DFT (PBEsol) run on HfSrO3 [P4/mbm], ε_biax = -4.5% in the (110) plane finished: volume = 13 Å³/atom
TPSS run on Mo2NbW [P2/m] finished: density of states within about 0.2 eV of the Fermi level = 0.447 states/eV per atom, mean Fermi velocity = 7.417 10⁵ m/s
DFT (PBEsol) run on Ga2PtLu [P4/mmm] finished: mean distance to the nearest neighbour = 2.859 Å, lattice constant a = 4.044 Å, lattice constant c = 4.246 Å, mean distance from the Ga site to its 12 nearest neighbours = 2.908 Å
DFT (PBEsol) run on ordered MoSe0.5S1.5, nanosheet, uniaxial strain ε_xx = +2.4%, x ∥ shortest lattice vector (remark: doubtful) finished: ionization energy = 5.6 eV
GW (G0W0 from PBE) run on tetragonal ZrO2, uniaxially strained by +3% along [001] finished: calculated smallest direct gap = 5.750 eV; vs observed: ZrO2 (tetragonal, P42/nmc): smallest direct gap = 5.87 eV (film, nanostructure, 5 nm layers in Al2O3 nanolaminate, Al2O3 absorption subtracted, optical transmission and reflection)
AM05 run on Ga2Th [I41/amd], ε_biax = +0.8% in the (001) plane finished: energy relative to the unstrained cell = 1.551 meV/atom, mean in-plane stress, positive in tension = 1.535 GPa
rev-vdW-DF2 run on 2H-WTe2, ε_biax = +1.6% in the (0001) plane finished: volume = 26 Å³/atom
PBEsol+U run on pyrophanite (MnTiO3) [R-3] (remark: doubtful) finished: mean electron mass = 3.01 m_e
DFT (PBE) run on BiTeCl, sheet, -1.6% uniaxial strain along a shortest lattice vector (remark: doubtful) finished: electron affinity = 3.9 eV
DFT (PBE) run on C14 Fe2Hf, 10 GPa finished: volume = 13 Å³/atom
DFT (PBEsol) run on ScLaO3 [P3m1] finished: mean electron mass = 1.01 m_e
DFT (PBEsol) run on GaNi2Sb [Pmn21] finished: density of states within about 0.2 eV of the Fermi level = 0.314 states/eV per atom
SevenNet-0 (machine-learned potential) run on HfTiO4 [Cmmm] finished: volume = 12 Å³/atom
GFN1-xTB (tight binding) run on ordered Zr0.25Ti0.75O2 [P2], uniaxially strained by -1.6% along [001] (remark: doubtful) finished: mean electron mass = 4.90 m_e
DFT (PBEsol) run on Mn4LiNaS8 [F-43m], ε_biax = -0.5% in the (110) plane finished: largest spin moment on one atom = 2.505 μB, energy relative to the unstrained cell = 0.240 meV/atom, mean in-plane stress, positive in tension = -0.416 GPa
MACE-MPA-0 (machine-learned potential) run on CdZn3S4 [Pm] finished: volume = 22 Å³/atom
PET-OMat-S (machine-learned potential) run on AlCu2Ir [R3m] (remark: without LO-TO splitting) finished: top optical phonon = 310 cm-1
MACE-MPA-0+D3(BJ) (machine-learned potential) run on Be3HgCdSe5 [Imm2], uniaxially strained by +1.2% along [100] finished: energy relative to the unstrained cell = 0.722 meV/atom, uniaxial stress, positive in tension = 0.909 GPa
PBE+U run on HfFeTlF7 [Cmcm] finished: largest spin moment on one atom = 3.800 μB
PBE+U run on Sr3VSnO7 [I4mm] finished: net moment = 0.0 μB/atom
DFT (PBEsol) run on Sc2AlGaN4 [P3m1], -2.4% uniaxial strain along [1-100] finished: mean electron mass = 0.29 m_e
r2SCAN+rVV10 run on PrB6 [Pm-3m] finished: net moment = 0.3 μB/atom
PET-MAD-S 1.6 (machine-learned potential) run on Pt2Si3 [P63/mmc], ε_biax = +1.6% in the (0001) plane (remark: without LO-TO splitting) finished: top optical phonon = 333 cm-1
vdW-DF-C09 run on wurtzite BP finished: volume = 12 Å³/atom; vs observed: BP (F-43m): volume = 11.77 Å³/atom (diffraction)
DFT (PBEsol) run on B2S2Te [I41md], at 1.5 GPa finished: mean electron mass = 0.91 m_e
DFT-LDA run on tetragonal SiS2 [I-42d], -0.75% biaxial strain in the (001) plane finished: volume = 21 Å³/atom; vs observed: unstrained SiS2 (I-42d): volume = 21.34 Å³/atom (diffraction)
DFT-LDA run on Bi2Sb2STe5 [Pm] (remark: doubtful: it includes the strain energy of another functional's geometry) finished: energy of formation = -0.2 eV/atom
DFT (PBEsol) run on Zr2TiSiO8 [Cmmm] finished: hole mass (harmonic mean over directions) = 1.955 m_e
DFT (PBE) run on B3NAsSb [P3m1] finished: density of states within about 0.2 eV of the Fermi level = 0.104 states/eV per atom
PBE0@PBE run on AlN [P63/mmc] finished: calculated band gap = 3.6 eV; vs observed: AlN (P63mc): band gap = 6.23 eV (300 K)
DFT (PBE) run on WTiO5 [Pmn21], ε_biax = +0.5% in the (001) plane finished: energy relative to the unstrained cell = 0.447 meV/atom, mean in-plane stress, positive in tension = 1.031 GPa
SevenNet-l3i5 (machine-learned potential) run on Al2GaYO6 [R32], ε_biax = +3% in the (0001) plane finished: volume = 11 Å³/atom